formula; space group; system; theory; result; observed
SnGeS4; -; aluminum dopant on a germanium site in a sheet, with 25% aluminum; SCAN; work function 6.94 eV; -
hexagonal Mg3Au; P63/mmc; -; EAM (force field); volume 22.7 Å³/atom; volume = 19.72 Å³/atom (diffraction)
tetragonal CoNiIn2; P4/mmm; -; GGA-PBEsol; "lattice constant a 3.109 Å; lattice constant c 6.113 Å; density 9.759 g/cm³; mean distance to the nearest neighbour 2.675 Å; shortest distance between two atoms 2.672 Å"; -
orthorhombic GeSiO4; Cmmm; nitrogen dopant on an oxygen site (next to 2 Ge and 1 Si), 1 out of 16; PBE+D3(BJ); "net spin moment of the cell 1 μB; largest spin moment on one atom 0.533 μB"; -
zinc-blende AlAs (110); -; slab thickness = 10.0 Å; LDA; electron affinity 4.80 eV; AlAs (zincblende, F-43m): electron affinity = 3.5 eV (298 K)
orthorhombic BaSi6N8; Imm2; carbon dopant on a nitrogen site (site 3 of 3), 1 out of 16; LAK; "net spin moment of the cell 1 μB; largest spin moment on one atom 0.363 μB"; -
monoclinic GeSi2; C2/m; -; GGA-PBE; "lattice constant a 13.02 Å; lattice constant b 3.932 Å; lattice constant c 5.548 Å"; -
NaMnH4; Cmmm; (010) surface, 6.8 Å film; GGA-PBEsol; net magnetic moment 0.47 μB/atom; -
trigonal Zn2SSe; P3m1; -; HSE06@PBE; "calculated widest gap near the Fermi level 2.349 eV; calculated gap between filled and empty levels 2.349 eV"; -
orthorhombic Zr3Ti4N7; Immm; tin dopant on a titanium site (site 2 of 2), with 12.5% tin; LDA; density of states within about 0.4 eV of the Fermi level 0.395 states/eV per atom; -
zinc-blende BN (110); -; slab thickness = 5.1 Å; HSE06@PBE; electron affinity 3.34 eV; BN (cubic, F-43m): electron affinity = -0.3 eV
SrPbHf2Si6O18; P312; -; LAK; mean electron effective mass 1.42 m_e; -
orthorhombic Na2LiN3O6; Imm2; -; GGA-PBEsol; volume 12.3 Å³/atom; -
hexagonal TaN; P-62m; -; GGA-PBEsol; volume 11.2 Å³/atom; volume = 11.34 Å³/atom (diffraction)
Sr3P4; Cc; Si substituting for P (8-fold site), 1 in 16; GGA-PBE; calculated gap between filled and empty levels 0.069 eV; -
monoclinic Sc2InN3; P21/m; -; GGA-PBE; calculated band gap 1.26 eV; -